Calculated properties

crystal	space group	system	functional	remark	result	lab value
Ca<sub>2</sub>NiWO<sub>6</sub>	P2<sub>1</sub>/c	-	hybrid DFT (HSE06)	-	largest on-site spin moment 1.755 μB	ordered moment 1.94 μB (for Ni, 10 K, neutron powder diffraction)
Ta<sub>4</sub>Mo<sub>3</sub>	C2/m	(100) surface, 5.1 Å film	SevenNet-l3i5 (machine-learned potential)	-	γ<sub>surf</sub> 2.3 J/m^2	-
LaRhPdP2	P4/nmm	-	hybrid DFT (HSE06)	-	density of states within about 0.2 eV of the Fermi energy 0.284 states/eV per atom	-
EuTa<sub>2</sub>O<sub>6</sub>	P4/mmm	neutral O vacancy (V<sub>O</sub>) (6-fold site), 36-atom cell	hybrid DFT (HSE06)	-	density of states within about 0.4 eV of the Fermi energy 0.096 states/eV per atom; spin polarization around the Fermi energy 2.92 %; net magnetic moment of the simulation cell (spin only) 26.74 μB; largest on-site spin moment 6.832 μB	-
Ag2HgI4	I-42m	(101) surface, 11.3 Å film	hybrid DFT (HSE06)	-	calculated direct gap E<sub>g</sub>,dir 2.688 eV	Ag2HgI4 (I-4): band gap 2.45 eV (nanostructure, diffuse reflectance)
Y<sub>2</sub>IrPdC	P4/mmm	neutral Ir vacancy (V<sub>Ir</sub>), 40-atom cell, from the pure elements	r2SCAN+SOC	-	E<sub>form</sub> 3.7 eV	-
In<sub>2</sub>Al	C2/c	-	PET-MAD-S 1.6 (machine-learned potential)	doubtful	formation energy per atom 0.1 eV per atom	-
IrPd<sub>8</sub>	I4/mmm	(001) surface, 3.9 Å film	SevenNet-0 (machine-learned potential)	-	γ<sub>surf</sub> 1.4 J/m^2	-
Cs<sub>2</sub>RbFeF<sub>6</sub>	Fm-3m	(110) surface, 9.7 Å film	hybrid DFT (HSE06)	-	mean nearest-neighbour (NN) spacing 2.237 Å; film thickness (nucleus to nucleus) 8.951 Å; shortest nearest-neighbor distance 1.894 Å	-
palmierite-type Ba<sub>3</sub>V<sub>2</sub>O<sub>8</sub>	-	Te substituting for vanadium (Te<sub>V</sub>), 12.5% Te	hybrid DFT (HSE06)	-	net magnetic moment of the simulation cell (spin only) 1 μB; largest on-site spin moment 0.204 μB	-
Hf<sub>3</sub>Zr<sub>2</sub>S<sub>9</sub>Se	P3m1	neutral interstitial Se (Se<sub>i</sub>), 45-atom cell, from the pure elements	optPBE-vdW	doubtful: it includes the strain energy of another functional's geometry	E<sub>form</sub> 1.9 eV	-
HfZr<sub>2</sub>Cu	P4/mmm	(110) surface, 6.7 Å film	MACE-MPA-0 (machine-learned potential)	-	γ<sub>surf</sub> 1.6 J/m^2	-